DFT results

Experiment gives LiTaO3 (R3c) a static permittivity of 43 (298 K). At the PBEsol level, ferroelectric LiTaO3 (R3c) shows a low-frequency dielectric constant of 40.

Measurements on unstrained CaZrO3 (Pnma) find a static permittivity of 31 (commercial dielectric ceramic grade, microwave, about 4 GHz). At the LDA level, CaZrO3 (P3m1) (-1% biaxial strain in the (0001) plane) shows a low-frequency dielectric constant of 17.

At the PBEsol level, GaAlN2 (R3m) (+0.75% uniaxial strain along [11-20]) shows a low-frequency dielectric constant of 9.

According to PBE, Zr<sub>2</sub>As<sub>3</sub>PS<sub>12</sub> (No. 6) (sheared by +2.25% between the [001] and [010] axes) (remark: doubtful) has a low-frequency dielectric constant of 13.

At the PBE+D3(BJ) level, AlPS<sub>4</sub> (No. 112) (+0.8% equibiaxial strain in (001)) shows a low-frequency dielectric constant of 6.

At the PBEsol level, BaLiAgGeSe<sub>4</sub> (No. 82) (uniaxial strain ε = +1% along [001]) (remark: doubtful) shows a low-frequency dielectric constant of 11.

At the PBE level, ordered Ga<sub>0.25</sub>Al<sub>0.75</sub>N (No. 215) shows a low-frequency dielectric constant of 9.

According to PBE, ordered Mg<sub>0.875</sub>Zn<sub>0.125</sub>O (No. 10) (+3% equibiaxial strain in (010)) has a low-frequency dielectric constant of 15.

In the lab, LiCl (Fm-3m) shows a static permittivity of 12 (table mostly at 300 K). According to PBE, rock-salt LiCl (Fm-3m) has a low-frequency dielectric constant of 15.

When RbF (Fm-3m) is measured, the static permittivity is 6.5 (NaCl structure, 300 K). According to RPBE, B1 RbF has a low-frequency dielectric constant of 9.

Experimentally, unstrained SiC (phase not stated) has a static permittivity of 9.72 (single crystal, infrared Lorentz oscillator parameter). According to PBEsol, 2H-SiC (+2% equibiaxial strain in (0001)) has a low-frequency dielectric constant of 11.

According to PBE, tetragonal ZrOS (remark: doubtful) has a low-frequency dielectric constant of 23.

At the PBEsol level, InCl (No. 63) (uniaxial strain ε = +1.2% along [010]) (remark: doubtful) shows a low-frequency dielectric constant of 49.

At the PBE+D3(BJ) level, Al4SeS3 (P3m1) shows a low-frequency dielectric constant of 8.

Measurements on unstrained NaF (Fm-3m) find a static permittivity of 5.1. According to PBE, rock-salt NaF (No. 225) (-2% equibiaxial strain in (111)) has a low-frequency dielectric constant of 5.

According to r2SCAN, Na<sub>2</sub>PtO<sub>2</sub> (No. 71) (+1.5% strain along [001], no Poisson relaxation) has a low-frequency dielectric constant of 8.